compound, symmetry, case, experiment, theory, result
rhombohedral SrThN2 (strontium thorium nitride), "R-3m, no. 166", -, -, r2SCAN+rVV10, volume 18.1 Å^3/atom
La2NSeF, P3m1, -, -, r²SCAN, ΔHf -2.71 eV atom⁻¹
tetragonal TlPaO4 (thallium protactinium oxide), "P-4m2, no. 115", -, -, GGA-PBEsol, volume 13.2 Å^3/atom
orthorhombic YbSnSb (ytterbium tin antimonide), "Cmcm, no. 63", -, -, BEEF-vdW, magnetic moment 0.00 μ_B/atom
monoclinic NaGeNbO5, "Cc, no. 9", -, NaGeNbO5 (P21/c): volume 12.87 Å³/atom (diffraction), r²SCAN, volume 12.9 Å^3/atom
orthorhombic Pb2OF2, "Cmme, no. 67", -, -, r²SCAN, magnetic moment 0.00 μ_B/atom
tetragonal NaLi2TaSe4 (sodium lithium tantalum selenide), "I-42m, no. 121", -, -, r²SCAN, G 7.4 GPa; elastic modulus 20.1 GPa
trigonal Ga3AlSe4 (gallium aluminum selenide), "P3m1, no. 156", start: r²SCAN, -, G₀W₀@r2SCAN, minimum over k of Ec(k) − Ev(k) in r2SCAN-based G0W0 2.45 eV; difference between the direct and fundamental band gaps (G0W0 from r2SCAN) 0.21 eV
monoclinic Al3BS6, "C2, no. 5", -, -, r²SCAN, volume 19.4 Å^3/atom
tetragonal La2Lu3Pd2Ag2 intermetallic, "I4/mmm, no. 139", element: La, -, "PBEsol, harmonic", "lowest non-acoustic phonon frequency at Γ using the PBEsol functional (negative values denote imaginary modes) 31 cm-1; highest zone-centre vibrational frequency in PBEsol neglecting LO–TO splitting 135 cm-1; lowest cell-doubling zone-boundary phonon frequency from PBEsol (imaginary frequencies given as negative) 15 cm-1; PBEsol minimum phonon frequency ω_min (negative if imaginary, otherwise set to 0) 0 cm-1; maximum lattice vibrational frequency at the PBEsol level 137 cm-1; mean vibrational frequency calculated with the PBEsol functional 81 cm-1"
Li3LuP2, P-3m1, temperature: 300, -, "Boltzmann equation in PET-MAD, on a structure that the potential relaxed and DFT didn't", "average κL at 300 K (MLIP, BTE) 4.10 W m⁻¹ K⁻¹; largest eigenvalue of the κl tensor at 300 K (MLIP + BTE) 4.25 W m⁻¹ K⁻¹; smallest eigenvalue of κ_lat (ML potential, phonon BTE, T = 300 K) 3.82 W m⁻¹ K⁻¹; lattice thermal conductivity anisotropy ratio κ_max/κ_min at 300 K (BTE, machine-learned potential) 1.11; average isotopically pure lattice thermal conductivity at 300 K (BTE, machine-learning potential) 4.16 W m⁻¹ K⁻¹; average fractional linewidth Γ/ω at T = 300 K from the phonon BTE with an ML potential 2.7 %"
CaSiF6, Fm-3m, -, -, "HSE06, on the structure from r2SCAN, of the electrons alone", refractive index n (HSE06) 1.323; HSE06 birefringence 0.000
rhombohedral AsI3 (arsenous iodide), "R-3, no. 148", -, -, r²SCAN, me* 1.02 m₀
ZrSb, P213, -, -, r2SCAN+rVV10, solar absorptance of a flat surface 51 %; Q_LSP (−ε′/ε″) at 532 nm 0.00; reflectance R at λ = 532 nm 46 %; visible light transmission (VLT) at 10 nm film thickness 26 %
monoclinic Li2NiCoO4 (lithium nickel cobalt oxide), "P2/c, no. 13", -, -, r2SCAN+U, magnetic moment 0.00 μ_B/atom
tetragonal NaGa2Al2 intermetallic, "I4/mmm, no. 139", -, -, r²SCAN, ρ(300 K) 8.9 μΩ cm
trigonal Ti2NbS6 (titanium niobium sulfide), "P-3m1, no. 164", -, -, r²SCAN, magnetic moment 0.00 μ_B/atom
tetragonal TcSn2 intermetallic, "I4/m, no. 87", -, -, anisotropic Eliashberg theory in PBEsol, Tc obtained by solving the anisotropic Eliashberg equations 0.1 K
monoclinic PbBeGeO4, "Cm, no. 8", -, -, r²SCAN, r2SCAN high-frequency relative permittivity 3.75
BaAg2CuTe3, P4/nmm, -, -, r²SCAN, transport spin polarization (negative if minority spins dominate) 0.0 %; largest principal plasma frequency 4.40 eV; ρλ figure of merit 49.8 10⁻¹⁶ Ω m²; ρλ along the best axis 33.2 10⁻¹⁶ Ω m²; vF 12.84 10⁵ m/s
PtGa, P213, -, -, r²SCAN, ⟨σ_abs⟩/V over the 700–1350 nm band for a small sphere in H₂O 4.0 μm² per μm³; ⟨σ_abs⟩/V over the 400–700 nm band for a small sphere in H₂O 11.0 μm² per μm³
NaAsH2, C2, -, -, r2SCAN+rVV10, theoretical Eg 2.34 eV
hexagonal BaSrHg4 intermetallic, "P6/mmm, no. 191", -, -, r²SCAN, magnetic moment 0.00 μ_B/atom
orthorhombic KSrGeP2, "Fmmm, no. 69", -, -, r²SCAN, magnetic moment 0.00 μ_B/atom
hexagonal Ni3ZnGa2 intermetallic, "P6/mmm, no. 191", -, -, r²SCAN, ρ(300 K) 9.3 μΩ cm
tetragonal LiAl2 intermetallic, "P4/nmm, no. 129", -, -, GGA-PBEsol, magnetic moment 0.00 μ_B/atom
monoclinic Tl2(IO3)I, "C2/m, no. 12", -, -, r2SCAN+rVV10, ΔHf -0.61 eV atom⁻¹
antiperovskite Sr3SnO, -, -, -, r2SCAN+rVV10, volume 26.9 Å^3/atom
rhombohedral CaCN2 (calcium carbodiimide), "R-3m, no. 166", -, -, HSE, theoretical minimum direct band gap 5.64 eV
rhombohedral BiI3, R-3, -, "density 5.778 g/cm³ (hexagonal, 288 K), cohesive energy 1.62 eV per atom (heats of formation)", r2SCAN+rVV10, ρ_calc 5.66 g/cc; signed distance to the hull of all other phases (positive above) -145 meV per atom; E_coh per atom 2.21 eV atom⁻¹
orthorhombic Bi2WO6 (bismuth tungsten oxide), "Aea2, no. 41", -, -, DD-r2SCANH with spin-orbit coupling, excess of the smallest direct bandgap over the fundamental bandgap at the DD-r2SCANH level 0.00 eV
AgRh(CO3)2, P63/m, -, -, HSE, theoretical Eg 3.46 eV